Compound & Symmetry & Case & Method & Remark & Result & measured \\
\hline
rhombohedral BaMg₆Al₆Ti₂O₂₀ & #148 & - & r2SCAN+U & - & volume per atom 9.9 Å³/atom & - \\
kesterite Cu₂CdGeS₄ & #82 & - & r2SCAN+rVV10 & - & modulus of rigidity 29 GPa; tensile modulus 77 GPa & - \\
orthorhombic TaNiGa & #63 & - & DFT-r2SCAN & - & density ρ 12.42 g/cm³; energy above the convex hull of competing phases 10 meV atom⁻¹; cohesion energy 5.54 eV/atom; Fermi-level density of states 0.58 per eV per atom & - \\
monoclinic Sb₂Te₃ & #12 & - & r2SCAN+D4 & - & bulk modulus K 23 GPa & Sb2Te3 (alpha, rhombohedral, R-3m): bulk modulus = 36.1 GPa (powder, equation of state from earlier experiments) \\
tetragonal NbNi₅Cu₂Te₂ & #139 & - & DFT-r2SCAN & - & bulk modulus K 129 GPa & - \\
rhombohedral Zn₃TeO₆ & #148 & V_O⁰ defect, in the oxygen-rich limit & DFT-r2SCAN & - & energy of formation 2.65 eV & - \\
tetragonal NaIr₄GaAl₂Ge & #129 & - & r2SCAN+rVV10 & - & formation energy per atom -0.64 eV/atom & - \\
hexagonal Pd₃Ag & #194 & - & DFT-r2SCAN & - & volume per atom 15.5 Å³/atom & - \\
orthorhombic CaGe & #63 & - & DFT-r2SCAN & - & formation energy per atom -0.76 eV/atom & - \\
monoclinic BaGe₄O₉ & #5 & - & DFT-r2SCAN & - & total magnetic moment per atom 0.00 μB/atom & - \\
rhombohedral Ba₆Cd₂As₂S₅ & #166 & - & an optimally tuned hybrid (PBE-based, with a spin-orbit correction) & - & calculated E_g,dir − E_g,fund (OT hybrid functional) 0.00 eV & - \\
hexagonal ordered W₀.₅Mo₀.₅B₄ & #187 & (101̄0) facet & DFT-r2SCAN & - & surface energy σ 2.92 J/m^2 & - \\
orthorhombic TiSe₅ & #63 & (010) facet & r2SCAN+rVV10 & - & surface energy σ 0.15 J/m^2 & - \\
monoclinic CuTiTeO₆ & #5 & - & DFT-r2SCAN & - & formation energy per atom -1.65 eV/atom & - \\
orthorhombic Zn₂TiSnN₄ & #31 & - & DFT-r2SCAN & - & volume per atom 12.7 Å³/atom & - \\
orthorhombic SrPtHg₃Te & #63 & - & DFT-r2SCAN & - & formation energy per atom -0.65 eV/atom & - \\
Ta2Nb4AuIn & Pmma & - & DFT-r2SCAN & - & total magnetic moment per atom 0.00 μB/atom & - \\
monoclinic LiPtRhO₄ & #11 & N_O defect & r2SCAN, against HSE06's band edges & - & dopant acceptor ionisation energy from the valence-band edge 0.57 eV; deepest defect energy level (above the VBM or below the CBM, whichever is closer) 0.57 eV & - \\
trigonal Li₁₃InNb₁₄O₂₈ & #147 & - & DFT-r2SCAN & - & calculated energy gap 1.28 eV & - \\
CaBe2As2 & Pnma & - & r2SCAN+rVV10 & - & formation energy per atom -0.73 eV/atom & - \\
triclinic CsSn₁₅Te₁₅F & #1 & - & r2SCAN+rVV10 & - & total magnetic moment per atom 0.00 μB/atom & - \\
hexagonal VW₄C₅ & #194 & - & DFT-r2SCAN & the magnetic order is undecided & total magnetic moment per atom 0.00 μB/atom & - \\
orthorhombic KZr₂Se₃S & #63 & - & r2SCAN+rVV10 & - & total magnetic moment per atom 0.07 μB/atom & - \\
hexagonal ordered Ta₀.₅Nb₀.₅V₈N₉ & #187 & - & DFT-PBEsol & - & modulus of rigidity 266 GPa; tensile modulus 640 GPa & - \\